First-principles data

## tetragonal ordered MgS$_{0.6}$Te$_{0.4}$ (space group I$\bar{4}$m2, tetragonal)
GGA-PBE results
hole mass (harmonic mean over directions): 0.723 m_e

## jadeite (NaAlSi$_{2}$O$_{6}$) (space group C2/c, monoclinic), (001) biaxial strain, ε = +1.5%
GGA-PBE results
mean electron mass: 0.42 m_e

## KRb3Ni2O4 (space group Amm2), +1.2% biaxial strain in the (001) plane
HSE results
largest spin moment on one atom: 1.414 μB

## ordered InSbS$_{1.5}$TeSe$_{0.5}$, freestanding sheet, in the unit cell of Bi$_{2}$Sb$_{2}$S$_{3}$Te$_{2}$Se
GLLB-SC results
computed band gap: 1.6 eV

## zinc-blende GaP (space group F-43m)
GFN1-xTB (tight binding) results
remark: without LO-TO splitting
top optical phonon: 300 cm-1
experimental value: highest zone-centre phonon 364.8 cm⁻¹ (far-infrared ellipsometry)

## WC-type NbN, +3% strain applied along the [1$\bar{1}$00] axis
GGA-PBEsol results
volume: 11 Å³/atom
experimental value: unstrained NbN (P-6m2): volume 10.44 Å³/atom (diffraction)

## Sc3Al2InN6 (space group Pmm2)
r²SCAN results
volume: 11 Å³/atom

## AuPb2Ga2 (space group Aea2)
SevenNet-0 (machine-learned potential) results
lowest optical phonon at the zone centre (negative if imaginary): 28.07 cm⁻¹

## trigonal ordered Cd$_{0.5}$Zn$_{0.5}$S$_{0.5}$Se$_{0.5}$ (space group P3m1, trigonal), (11$\bar{2}$0) biaxial strain, ε = +1.5%
Stillinger-Weber (force field) results
volume: 24 Å³/atom

## tetragonal Na$_{2}$TaVO$_{6}$ (space group P4/mmm, tetragonal)
PBE+U results
largest spin moment on one atom: 0.000 μB

## cubic NiCo$_{2}$Te$_{4}$ (space group Fd$\bar{3}$m, cubic)
PET-OMat-S (machine-learned potential) results
remark: without LO-TO splitting
top optical phonon: 234 cm-1

## cubic Li$_{2}$S
PET-OMat-S (machine-learned potential) results
bulk modulus: 41 GPa
experimental value: bulk modulus 41 GPa